* lead bismuth telluride Pb31BiTe32 (Pm-3m, #221), interstitial hydrogen atom (H_i): r²SCAN+rVV10 V(host + one H atom) − V(host) 4.0 Å3, change in total magnetization of the cell upon insertion of one H atom -0.56 μB
* Re-Pt-Ag compound RePtAg (R-3m, #166): r²SCAN net spin moment 0.00 μB per atom
* Pt-Tl-Pb compound PtTlPb (P4/mbm, #127), (210)-oriented surface: r²SCAN+rVV10 surface energy γ 0.74 J/m^2
* CoNi3Si8 (Pm-3m): r²SCAN bulk modulus B 177 GPa
* titanium tantalum carbide TiTaC2 (I41/amd, #141), temperature: 1600: PET-MAD corrected by r²SCAN, by classical dynamics at 300 K linear thermal expansion coefficient at 300 K from molecular dynamics with a DFT-corrected potential 7.7 10⁻⁶/K
* TaBO4 (I41/amd), (112) surface: r²SCAN surface energy γ 1.10 J/m^2
* Ba8Zr3Sb4O24 (Cmmm, #65): r²SCAN crystallographic density Dx 6.51 g/cm^3, ΔE vs. competing phases 14 meV/atom, cohesion energy 5.71 eV/atom
* BeGa2SiN4 (I-4, #82): GGA-PBEsol formation energy per atom -0.94 eV/atom
* zirconium diphosphide (ZrP2) (P4/nmm, #129): r²SCAN volume per atom 16.9 Å^3/atom; vs lab value: ZrP2 (Pnma): volume 16.69 Å³/atom (diffraction)
* KAgMgSnO4 (P21/m, #11): r²SCAN net spin moment 0.00 μB per atom
* Tc-Pt compound TcPt4 (R-3m, #166), ISPIN = 1: r²SCAN volume per atom 15.0 Å^3/atom
* La2MgSnO6 (R-3): HSE06 calculated bandgap 5.98 eV
* cesium copper tin sulfide CsCuSnS3 (P-4m2, #115): r²SCAN+rVV10 formation energy per atom -0.79 eV/atom
* TbSiSe3 (R-3, #148), neutral terbium monovacancy (V_Tb): r²SCAN (remark: 4f moments left out) change in total supercell magnetisation on introducing a vacancy 1 μB
* ordered Sr3Ge0.75Si0.25O2 (P42/nmc, #137): HSE06 calculated smallest direct band-gap energy Eg,dir 1.51 eV, calculated band gap in the presence of spin-orbit coupling 1.47 eV
* BeSiAs2 (Pmc21, #26): HSE06 calculated bandgap 1.20 eV